DFT results

compound, symmetry, case, method, remark, result, experiment
Y5Co2Si, #69, "Hf-on-Y substitution (5-fold site), 1 in 20", DFT (PBEsol), -, a 10.35 Å; lattice parameter b 10.34 Å; length of lattice vector c 12.99 Å; mean dopant–neighbour distance over the 5 closest atoms 2.801 Å; relative change in volume per atom -1.430 %, -
β-potassium borohydride, -, -, DFT (r2SCAN), -, a 4.678 Å; length of lattice vector c 6.558 Å, "a = 4.684, c = 6.571 Å (diffraction)"
BeCdZn2S4, R3m, "P substituting for S (next to 1 Be and 3 Zn), 1 in 16", DFT (r2SCAN), -, a 3.779 Å; length of lattice vector c 38.09 Å; mean dopant–neighbour distance over the 4 closest atoms 2.258 Å; relative change in volume per atom 0.116 %, -
CdZnO2, #3, "Y-on-Zn substitution (site 2 of 2), 1 in 6", DFT (r2SCAN), -, a 4.978 Å; lattice parameter b 4.928 Å; length of lattice vector c 7.542 Å; mean dopant–neighbour distance over the 4 closest atoms 2.141 Å; relative change in volume per atom 4.216 %, -
Tl2ReBr6, #12, -, r2SCAN+rVV10, not the ground state, a 12.49 Å; lattice parameter b 7.216 Å; length of lattice vector c 6.059 Å; density 6.536 g/cm³; mean nearest-neighbour distance 2.697 Å; lattice angle β of the conventional cell 90.58 deg, -
Pt5Ge2, #15, -, DFT (r2SCAN), -, a 10.88 Å; lattice parameter b 5.609 Å; length of lattice vector c 7.489 Å; density 16.40 g/cm³; mean nearest-neighbour distance 2.466 Å; lattice angle β of the conventional cell 96.52 deg, -
2H-silver aluminate, -, "Fe-on-Ag substitution, 1 in 8", DFT (r2SCAN), -, a 2.876 Å; length of lattice vector c 12.18 Å; mean dopant–neighbour distance over the 2 closest atoms 1.949 Å; relative change in volume per atom -0.930 %, -
Ni4Cu, C2/m, -, DFT (r2SCAN), -, a 4.276 Å; lattice parameter b 12.38 Å; length of lattice vector c 2.471 Å; density 9.275 g/cm³; mean nearest-neighbour distance 2.446 Å; average distance d_avg from Cu to the 12 nearest atoms 2.482 Å, -
NbWS3Se, -, nanosheet, DFT (r2SCAN), -, a 3.311 Å; lattice parameter b 5.740 Å; geometric thickness (center to center of the outermost atoms) 3.245 Å, -
Bi4As2S3, #164, "Ge-on-As substitution, 1 in 8", r2SCAN+D3(BJ), -, a 4.097 Å; length of lattice vector c 16.16 Å; mean dopant–neighbour distance over the 6 closest atoms 2.938 Å; relative change in volume per atom -0.639 %, -
cubic zinc selenide, -, "Te-on-Se substitution, 1 in 16", DFT (r2SCAN), -, a 5.694 Å; mean dopant–neighbour distance over the 4 closest atoms 2.597 Å; relative change in volume per atom 1.505 %, -
NbSnS2Se2, #12, -, r2SCAN+D3(BJ), -, a 13.49 Å; lattice parameter b 3.590 Å; length of lattice vector c 6.598 Å; density 5.107 g/cm³; mean nearest-neighbour distance 2.556 Å; lattice angle β of the conventional cell 118.0 deg, -
CsCdInP2, #12, "Si-on-P substitution (3-fold site), 1 in 12", DFT (r2SCAN), -, a 13.99 Å; lattice parameter b 4.352 Å; length of lattice vector c 10.37 Å; mean dopant–neighbour distance over the 3 closest atoms 2.664 Å; relative change in volume per atom 0.650 %, -
BeCd3S4, #215, "Sb-on-S substitution, 1 in 16", DFT (r2SCAN), -, a 5.660 Å; avg. dopant–NN distance 2.429 Å; relative change in volume per atom 2.384 %, -
Y5Ir2Pb, #69, -, DFT (r2SCAN), -, a 11.01 Å; lattice parameter b 11.01 Å; length of lattice vector c 13.62 Å, -
wurtzite indium phosphide, -, "Au-on-In substitution, 1 in 18", DFT (r2SCAN), -, a 4.144 Å; length of lattice vector c 6.855 Å; mean dopant–neighbour distance over the 4 closest atoms 2.437 Å; relative change in volume per atom -1.051 %, -